According to GGA-PBEsol, Ca3N2 (P-3m1) has a cell volume per atom of 17 A^3/atom.
According to r²SCAN+D3(BJ), PdO2F2 (P-1) has a cell volume per atom of 12 A^3/atom.
At the LDA level, HfSe4Sn (P-3m1, trigonal) (+1% biaxial strain in the (0001) plane) shows a cell volume per atom of 24 A^3/atom.
When Sb (R-3m) is measured, the volume is 30.20 Å³/atom (diffraction). According to PET-OMAD-S (machine-learned potential), Sb (Cmmm, orthorhombic) has a cell volume per atom of 29 A^3/atom.